Computed values

At the r2SCAN level, Ba4Bi2ScTaO12 [P2/m, No. 10] shows a net moment of 0.00 μB per atom.
At the r²SCAN's bands fitted to HSE06's (with spin-orbit coupling) level, Cu3HgZn2GaSiTe8 [P-4, No. 81] (temperature: 600, bands: hse06, doping: 19) shows a band gap of the bands used, in HSE06 with spin-orbit coupling, negative for an overlap of 0.76 eV.
At the r2SCAN level, Sr2LaZnTe2 [P-3m1, No. 164] (wavelength: 633, thickness: 10) shows a redness a* of 22, a yellowness b* of -3, a chroma C* of 22, a share of sunlight that a flat surface absorbs of 61 %, a transmittance of daylight through a film 10 nm thick of 76 % and a mean absorption of a small sphere in water from 400 to 700 nm of 17.9 μm² per μm³.
According to r2SCAN, ZrCu6Ga6(103) surface [Immm, No. 71] has a surface energy of 1.47 J/m².
At the r²SCAN+rVV10 level, Pt3Te4 [P-3m1] shows a volume of 24.7 Å³ per atom. Measurements on Pt3Te4 (R-3m) find a volume of 23.21 Å³/atom (diffraction).
At the r²SCAN+rVV10 level, Rb3AsTe3 [C2/c, No. 15] shows a bulk modulus of 14 GPa.
At the r2SCAN level, orthorhombic Bi2SiO5(310) surface [Cmc2_1, No. 36] shows an ionization potential of 6.10 eV.
According to HSE06, CuCd3AlTe5 [P1] has a calculated band gap of 1.69 eV.
At the r2SCAN level, Zn2AuInTe4 [Pmn21] shows a lattice thermal conductivity along a at 300 K by the Boltzmann equation in r2SCAN of 1.01 W/(m K), a lattice thermal conductivity along b at 300 K by the Boltzmann equation in r2SCAN of 0.62 W/(m K), a lattice thermal conductivity along c at 300 K by the Boltzmann equation in r2SCAN of 0.94 W/(m K), a free path beyond which half of the heat is carried at 300 K by the Boltzmann equation in r2SCAN of 41.7 nm, a mean lattice thermal conductivity with one isotope of each element at 300 K by the Boltzmann equation in r2SCAN of 0.86 W/(m K) and a share of the heat-carrying phonons' scattering that is by four-phonon collisions at 300 K by the Boltzmann equation in r2SCAN of 25.9 %.
At the r2SCAN level, SnGe5O12 [P-31m, No. 162] shows a shear modulus of 138 GPa and a Young's modulus of 348 GPa.
According to r²SCAN+rVV10, HgCd2ZnSe4 [I-42m, No. 121] has a density of 6.23 g/cm³, an energy above competing phases of 12 meV/atom and a cohesive energy of 2.61 eV/atom.
At the r2SCAN level, La3Rh6Sb5 [Pmmn, No. 59] shows a net moment of 0.00 μB per atom.